K2AgVCl6 (10-10) surface (P-3m1), t_film = 5.9 Å / r²SCAN / net spin moment 0.20 Bohr magnetons per atom
W2Mo3S2Se8, substitutional Bi impurity at the Mo site (Bi_Mo) (site 3 of 3) in a sheet, 1 out of 6 / HSE (remark: doubtful: a hybrid seldom loses a moment, so this one has probably kept a false state from its start) / calculated maximum bandgap in the neighbourhood of the Fermi energy 0.651 eV / calculated energy gap between occupied and unoccupied states 0.000 eV / total spin magnetic moment of the cell 0.000 μB / largest on-site spin moment 0.000 μB
In2Al2PSb3 (Cm), (010) surface, 6.6 Å film / BEEF-vdW (remark: doubtful: it includes the strain energy of another functional's geometry) / E_surf 0.54 J/m²
Zr2Ta3WC6 (P-3m1), neutral Zr-site vacancy (V_Zr), 36-atom simulation cell / r²SCAN (remark: doubtful: the cells may differ in a second way, such as a distortion that only some of them made, so their differences needn't come from the stated change) / largest displacement of a host atom 0.185 Å
Pd2PtGe2 (Cmc21) / r2SCAN+SOC / volume 15.8 Å³/atom
MgRu2Sn2 (P4/mbm), (100) surface, 7.4 Å film / r²SCAN / E_surf 1.86 J/m²
PuOI (P4/nmm), 2D sheet, 1 monolayer / rev-vdW-DF2 / E_f -2.63 eV per atom
AlB2 (aluminium diboride) (P6/mmm) / r²SCAN / cell parameter a 2.990 Å / unit-cell parameter c 3.267 Å / mass per unit volume 3.191 g cm⁻³ / average nearest-neighbour interatomic distance 1.943 Å / avg. distance from Al to its 12 NNs 2.376 Å; vs experiment: a = 3.006, c = 3.254 Å (295 K, powder XRD), density = 3.1 g/cm³ (hexagonal)
ordered CoGe1.5Si0.5 (Aem2) / r²SCAN / E_f -0.09 eV per atom
K2MgGeS4 (C2), substitutional In impurity at the Ge site (In_Ge), 1 out of 4 / HSE / calculated maximum bandgap in the neighbourhood of the Fermi energy 3.400 eV / calculated energy gap between occupied and unoccupied states 0.240 eV / total spin magnetic moment of the cell 1 μB / largest on-site spin moment 0.128 μB
Cd6HgTe7 (R3m), neutral Cd-site vacancy (V_Cd) (site 6 of 6), vs. pure elements, 42 atoms/cell / r²SCAN / E_form 2.79 eV
La3ScO6 (Amm2), neutral La-site vacancy (V_La) (site 2 of 2), 30-atom simulation cell / HSE / calculated maximum bandgap in the neighbourhood of the Fermi energy 2.951 eV / calculated energy gap between occupied and unoccupied states 0.168 eV / largest on-site spin moment 0.695 μB
Sn6SiO8 (F-43m), substitutional Bi impurity at the Sn site (Bi_Sn), dopant: Bi, 16.7% / HSE (remark: doubtful) / calculated maximum bandgap in the neighbourhood of the Fermi energy 0.401 eV
ScW (P4/nmm), (001) surface, 15.0 Å film / SOGGA / electronic DOS in a window of about ±0.2 eV centered on the Fermi energy 0.806 states/eV per atom
Y2AgZn3Ga4 (P-4m2), substitutional Cd impurity at the Zn site (Cd_Zn) (4-fold site), 1 out of 12 / PET-OMAD-S (machine-learned potential) / ΔE_sub 0.23 eV
cinnabar cadmium(II) telluride (P3_121), substitutional Ca impurity at the Cd site (Ca_Cd), 1 out of 12 / TM (remark: doubtful: it includes the strain energy of another functional's geometry) / ΔE_sub -2.35 eV
Ag2Cu4As2Se3S5 (Cm) / GGA-PBEsol / calculated E_gap 0.00 eV
Hf6MnAs2 (P-62m) / HSE / electronic DOS in a window of about ±0.4 eV centered on the Fermi energy 0.434 states/eV per atom / spin polarization near the Fermi level 17.71 % / largest on-site spin moment 3.542 μB
Pt4SSe7 (P3m1), neutral Li interstitial, 36-atom cell / vdW-DF-C09 / electronic DOS in a window of about ±0.4 eV centered on the Fermi energy 0.297 states/eV per atom
Nb2Au3 (110) surface (I4/mmm), t_film = 8.1 Å / GGA-PBEsol / E_surf 1.88 J/m²
FeRhAs2 (Pmn2_1) / r²SCAN / electronic DOS in a window of about ±0.4 eV centered on the Fermi energy 0.427 states/eV per atom
Sc2IrCo (Fm-3m) / HSE / net spin moment 0.10 Bohr magnetons per atom
FeCoNi (001) surface (Pnma), t_film = 3.7 Å / HISS / electronic DOS in a window of about ±0.2 eV centered on the Fermi energy 0.141 states/eV per atom / spin polarization near the Fermi level 39.78 % / largest on-site spin moment 3.388 μB
V3GaC (Cmcm) / DFT-LDA / electronic DOS in a window of about ±0.4 eV centered on the Fermi energy 0.692 states/eV per atom
Sn3Se3S (P2_1/m), 2D sheet, 2-layer stack / optB86b-vdW / electron affinity χ 4.70 eV
Mg3MnO4 (100) surface (I4/mmm), t_film = 4.3 Å / r2SCAN+rVV10 (remark: not the ground state) / largest on-site spin moment 4.304 μB
hexagonal titanium diboride, substitutional Re impurity at the Ti site (Re_Ti), 1 out of 8 / r2SCAN+SOC / electronic DOS in a window of about ±0.4 eV centered on the Fermi energy 0.237 states/eV per atom
ordered Si0.5Sn0.375Ge0.125 (P-43m) / DFT-LDA / K_0 70 GPa
ZrTa5Nb4 (110) surface (P4/mmm), t_film = 9.3 Å / r²SCAN / electronic DOS in a window of about ±0.2 eV centered on the Fermi energy 1.292 states/eV per atom
β-dialuminium titanium pentaoxide (Cmcm), substitutional Ta impurity at the Ti site (Ta_Ti), 1 out of 6 / GGA-PBEsol (remark: doubtful) / ΔE_sub 1.81 eV
Pd9GaSn2 (I4mm), neutral Sn-site vacancy (V_Sn) (site 2 of 2), 24-atom simulation cell / N12 / electronic DOS in a window of about ±0.4 eV centered on the Fermi energy 0.711 states/eV per atom
V2MoAu (001) surface (P4/nmm), t_film = 12.3 Å / PET-OMat-S (machine-learned potential) / E_surf 1.10 J/m²